DFT results

According to GGA-PBE, monoclinic MgGa<sub>2</sub>SiN<sub>4</sub> (No. 7) has a mean atomic volume of 11.3 Å³/atom. At the r²SCAN level, orthorhombic YScNi<sub>2</sub>P<sub>2</sub> (No. 31) shows a mean atomic volume of 15.0 Å³/atom. At the r²SCAN level, orthorhombic NaAuSb (No. 59) shows a mean atomic volume of 25.3 Å³/atom. At the GGA-PBE level, orthorhombic ReB (No. 63) shows a mean atomic volume of 10.2 Å³/atom. At the PBE0 level, Rb2MgHgF6 (Fm-3m) shows a mean atomic volume of 15.9 Å³/atom. Experimentally, RhTe2 (Pa-3) has a volume of 22.27 Å³/atom (diffraction). At the r²SCAN+rVV10 level, RhTe2 (Pa-3) shows a mean atomic volume of 22.6 Å³/atom. Experiment gives CuHgSeCl (Pbam) a volume of 23.54 Å³/atom (diffraction). According to GGA-PBE, orthorhombic CuHgSeCl (No. 55) has a mean atomic volume of 25.5 Å³/atom. According to r²SCAN+rVV10, half-Heusler ScNiSb has a mean atomic volume of 18.5 Å³/atom. At the GGA-PBE level, NdRuSi3 (I4mm) shows a mean atomic volume of 17.8 Å³/atom. According to r²SCAN, SrEuCo4P4 (P4/mmm) has a mean atomic volume of 16.0 Å³/atom. At the r²SCAN level, BaAgP7 (P21) shows a mean atomic volume of 25.7 Å³/atom. According to r²SCAN+rVV10, orthorhombic Na<sub>2</sub>PdTe<sub>2</sub> (No. 71) has a mean atomic volume of 26.8 Å³/atom. At the r²SCAN+rVV10 level, orthorhombic CsZnAs (No. 63) shows a mean atomic volume of 35.9 Å³/atom. At the r²SCAN+rVV10 level, PaUO5 (Ima2) shows a mean atomic volume of 12.1 Å³/atom. Measurements on BN (F-43m) find a volume of 5.91 Å³/atom (diffraction). At the r²SCAN level, orthorhombic boron nitride (BN) (No. 38) shows a mean atomic volume of 13.3 Å³/atom. In the lab, NdTaO4 (C2/c) shows a volume of 13.12 Å³/atom (diffraction). According to GGA-PBE, NdTaO4 (Cmcm) has a mean atomic volume of 14.5 Å³/atom. According to r²SCAN, triclinic Na<sub>3</sub>MgNbO<sub>5</sub> (No. 2) (spin-paired calculation) has a mean atomic volume of 11.3 Å³/atom. At the r²SCAN level, ThCo2Sn2 (I4/mmm) shows a mean atomic volume of 20.2 Å³/atom. According to r²SCAN+rVV10, CsFeZrTe3 (Cmcm) has a mean atomic volume of 32.0 Å³/atom. According to r²SCAN, VPaB4 (Cmmm) has a mean atomic volume of 10.2 Å³/atom. At the r²SCAN level, orthorhombic GdPt<sub>2</sub>Si (No. 62) shows a mean atomic volume of 17.7 Å³/atom. At the r²SCAN level, monoclinic Ta<sub>5</sub>Ni<sub>2</sub>Ge<sub>3</sub> (No. 11) shows a mean atomic volume of 15.4 Å³/atom. At the r²SCAN level, orthorhombic NaInSn<sub>2</sub> (No. 20) shows a mean atomic volume of 30.2 Å³/atom. At the r²SCAN level, cubic Ra<sub>2</sub>MgMoO<sub>6</sub> (No. 225) shows a mean atomic volume of 13.9 Å³/atom. According to r²SCAN, orthorhombic Li<sub>2</sub>MgH<sub>4</sub> (No. 74) has a mean atomic volume of 9.8 Å³/atom. At the r²SCAN+rVV10 level, trigonal Os<sub>2</sub>Pt<sub>2</sub>H (No. 164) shows a mean atomic volume of 12.7 Å³/atom. In the lab, Ca3BiN (Pm-3m) shows a volume of 23.36 Å³/atom (diffraction). At the HSE06 level, antiperovskite Ca3BiN (Pm-3m) shows a mean atomic volume of 23.4 Å³/atom. At the r²SCAN level, orthorhombic ScZnAl (No. 63) shows a mean atomic volume of 17.2 Å³/atom. At the GGA-PBE level, tetragonal Zr<sub>2</sub>RuIr<sub>2</sub>Sn<sub>2</sub> (No. 115) shows a mean atomic volume of 19.1 Å³/atom. According to r²SCAN+D4, monoclinic niobium(IV) iodide (NbI<sub>4</sub>) (No. 12) has a mean atomic volume of 37.2 Å³/atom. At the GGA-PBE level, cubic K<sub>2</sub>CaBeF<sub>6</sub> (No. 225) shows a mean atomic volume of 13.4 Å³/atom. At the r²SCAN level, hexagonal Be<sub>2</sub>SiON<sub>2</sub> (No. 186) shows a mean atomic volume of 7.9 Å³/atom.